Computed values

M08-SO run on CsFeO6I (P312), at 5 GPa finished: calculated band-gap energy = 6.03 eV
HSE06 run on MoRuCo (P21/m) finished: electronic DOS in a window of about ±0.2 eV centered on the Fermi energy = 0.670 states/eV per atom
HSE06 run on Nb4Mn (I4/m) (remark: without LO-TO splitting) finished: highest Γ-point phonon frequency = 253 cm⁻¹
rVV10 run on W2TaSe4Te2 (P3m1), on the lattice of W2VSe4Te2 finished: electronic DOS in a window of about ±0.2 eV centered on the Fermi energy = 0.564 states/eV per atom
r2SCAN run on Mo3Au5 (Cmmm), on the lattice of Cr3Au5 (remark: doubtful) finished: spin polarization ratio near the Fermi energy = 14.20 %, largest on-site spin moment = 2.035 Bohr magnetons
HLE17 run on BeTe (F-43m), +1.6% biaxial strain in the (111) plane finished: electron effective mass m* = 0.41 m_0
r2SCAN run on cobalt diphosphide (Pa-3) finished: electronic DOS in a window of about ±0.4 eV centered on the Fermi energy = 0.739 states/eV per atom
r2SCAN+D3(BJ)-ATM run on C4H10N2O4 (Pccn) finished: volume = 8.4 Å³ per atom [observed: volume = 8.60 Å³/atom (293 K, diffraction)]
PET-MAD-S 1.6 (machine-learned potential) run on Sc3YN2 (P63/mmc) finished: volume = 16.7 Å³ per atom
HSE06 run on URhGa5 (P4/mmm), under uniaxial strain of +1.6% in the [100] direction finished: electronic DOS in a window of about ±0.2 eV centered on the Fermi energy = 0.415 states/eV per atom, strain-induced change in total energy = 1.479 meV/atom, stress along the uniaxial loading direction (positive for tension) = 2.530 GPa
HSE06 run on gamma-Ba4Ta2O9 (P63/m), pressure: 8 GPa finished: calculated band-gap energy = 5.38 eV
GW (G0W0@r2SCAN) run on InSc3N4 (R3m) finished: calculated band-gap energy = 2.66 eV
r2SCAN run on BaGa4O7 (Pmn21) finished: cell length a = 13.14 angstrom, cell parameter along the b axis = 5.242 angstrom, unit cell dimension c = 4.983 angstrom, ρ_calc = 5.112 g cm⁻³, ⟨dNN⟩ = 1.897 angstrom
PBEsol+DMFT run on Zr2TaNbGe2 (Immm), biaxial ε∥ = -1.2%, (001) plane finished: calculated band-gap energy = 0.00 eV
PET-OMAD-S+D3(BJ) (machine-learned potential) run on HfPt2SSe5 (Cm) (remark: doubtful: it relaxed to a cell whose proportions differ from the given one's by over 8%; without LO-TO splitting) finished: highest Γ-point phonon frequency = 321 cm⁻¹
PBEsol+DMFT run on FeNi5 (P4/mmm) finished: largest screened d-shell local moment in the paramagnetic phase = 2.168 Bohr magnetons, largest instantaneous d-shell moment m_inst = 2.568 Bohr magnetons